Computed values

| Compound | Symmetry | Case | Theory | Remark | Result | measured |
|---|---|---|---|---|---|---|
| Cs2Hg3Se4 (010) | Ibam | - | r2SCAN+rVV10 | - | ionization energy 5.00 eV | - |
| Y2MgSe4 | Fd-3m | - | r2SCAN | - | mean atomic volume 28.1 Å3/atom | - |
| barium hexafluorosilicate | R-3m | - | r2SCAN+U | - | B0 62 GPa | - |
| BaMg2P2 (10-11) | P-3m1 | - | HSE06, as a correction to r2SCAN+rVV10 | - | ionization potential from the HSE06 hybrid functional 3.92 eV; EA (HSE06) 2.14 eV | - |
| TiMnGa2 | P4/mmm | - | r2SCAN | - | ρ 6.75 g/cc; decomposition energy (negative if stable) -12 meV/atom; cohesive energy of the solid 3.80 eV atom⁻¹; electronic DOS g(EF) 0.52 per eV per atom | - |
| Laves phase U2Fe3Ge | - | - | r2SCAN | - | calculated bandgap 0.00 eV | - |
| Y24Al7ReO48 | P1 | - | r2SCAN | - | formation energy from the elements -3.64 eV atom⁻¹ | - |
| Pr3HoO6 (111) | Ia-3 | - | r2SCAN | 4f levels left out | ionization energy 5.24 eV | - |
| CuHg2BSe4 | I-4 | - | r2SCAN+rVV10 | - | formation energy from the elements -0.20 eV atom⁻¹ | - |
| IrCuGa2 | Fm-3m | - | r2SCAN | - | formation energy from the elements -0.21 eV atom⁻¹ | - |
| BeCdGe2As4 | I-4 | - | an optimally tuned hybrid (PBE-based, with a spin-orbit correction) | - | calculated Eg^dir − Eg (optimally tuned hybrid) 0.09 eV | - |
| Sr2Zn2In (101) | C2/c | - | r2SCAN | - | work function Φ 3.13 eV | - |
| Ag2MgSiSe4 | I-42m | - | r2SCAN+rVV10 | - | mean atomic volume 24.8 Å3/atom | - |
| Sc16MnCu32Ga15 | Im-3m | - | r2SCAN | - | magnetization M 0.00 μB per atom | - |
| SrSi7N10 (100) | Pc | - | r2SCAN+rVV10 | from the mean of two faces 0.5 eV apart | χ (semilocal DFT) 0.95 eV; ionization energy (IE) calculated with a semilocal XC functional 5.44 eV | - |
| Ti5Sb3N | P63/mcm | neutral N vacancy | r2SCAN | - | change in total supercell magnetisation on introducing a vacancy 0.00 μB | - |
| B2 LiTl | - | - | r2SCAN | - | mean atomic volume 20.5 Å3/atom | volume 20.27 Å³/atom (diffraction) |
| strontium nitride | Ia-3 | - | r2SCAN+rVV10 | - | B0 56 GPa | - |
| Cu2Al2TeSe3 | C2 | - | derived from a search for surface states (r2SCAN) | may differ on a face or cut of like energy | fraction of the bulk semilocal band gap retained at the surface 100 % | - |
| BaY2ZnO5 | Pnma | - | HSE06 | - | calculated bandgap 4.72 eV | - |
| HfZr3O8 | P1 | - | G0W0 from r2SCAN, before the exciton | - | calculated G₀W₀ quasiparticle gap (excitonic effects neglected) 5.89 eV | - |
| C49 titanium disilicide (111) | Cmcm | - | r2SCAN | - | surface energy per unit area 1.68 J m⁻² | - |
| NbSe4 (210) | P4/mcc | - | r2SCAN | - | work function Φ 4.64 eV | - |
| Cu2MgSiTe2S2 | C2 | - | r2SCAN | - | ρ 4.54 g/cc; decomposition energy (negative if stable) 97 meV/atom; cohesive energy of the solid 3.63 eV atom⁻¹ | - |